PBEsol+DMFT at 600 K, paramagnetic predicts that nickel aluminum oxide (NiAlO2) [C2/m] (double counting: following, bands: pbesol, kelvin: 600) has a paramagnet's gap by DMFT of 1.3 eV, a paramagnet's largest lasting local moment along one axis by DMFT of 0.99 μB and a largest instantaneous local moment along one axis by DMFT of 1.11 μB.
r2SCAN+rVV10 gives cadmium indium tin antimonide (CdIn2SnSb4) [Pmn2_1] a shear modulus of 21 GPa and a Young's modulus of 54 GPa.
DFT-r2SCAN predicts that titanium iron beryllium silicide (Ti3Fe3BeSi2) [P-62m] has a net moment of 0.00 μB/atom.
DFT-r2SCAN predicts that zinc oxide (Zn3O) [Pmc2_1] has a density of 6.60 g/cm³, an energy above competing phases of 60 meV/atom, a cohesive energy of 2.57 eV/atom and a states at Fermi level of 0.14 per eV per atom.
DFT-HSE06 predicts that CsCl-type SrTe has a calculated band gap of 1.06 eV. In the lab, SrTe (Fm-3m) shows a smallest direct gap of 3.6 eV (optical spectroscopy).
DFT-r2SCAN gives aluminum carbide (Al7C) [R-3] (no spin) a density of 2.85 g/cm³, a cohesive energy of 3.94 eV/atom and a states at Fermi level of 0.308 per eV per atom.
DFT-r2SCAN predicts that intermetallic NiPd6Hg5 [P4/mmm] has a bulk modulus of 134 GPa.
r2SCAN+rVV10 predicts that nickel scandium selenide (NiSc2Se5) [Cm] has a density of 5.26 g/cm³, an energy above competing phases of 69 meV/atom, a cohesive energy of 4.65 eV/atom and a states at Fermi level of 0.19 per eV per atom.
r2SCAN+rVV10 gives zinc chromium zirconium selenide (ZnCr2ZrSe6) [Pmma] (remark: the magnetic order is undecided) a largest atomic moment of 2.91 μB, a magnetisation of 0.24 T and a lead of parallel spins over the best other order of 0.0 meV per magnetic atom.
DFT-r2SCAN gives HgAs2S4 [P1] (remark: the crystal is unstable) an energy given off on taking up O2 of 3.85 eV per molecule.
HSE06 with spin-orbit coupling predicts that Hg3(BH4)2Te2 [P1] has an excess of the least direct gap over the band gap by HSE06 with spin-orbit coupling of 0.13 eV and a narrowing of HSE06's band gap by spin-orbit coupling of 0.06 eV.
PET-OMat, by classical dynamics gives intermetallic Co2Rh4Be3Al2 [I4/mmm] (temperature: 1600) a mean linear thermal expansion from 300 K to 1600 K in dynamics under a universal potential of 13.1 10⁻⁶/K.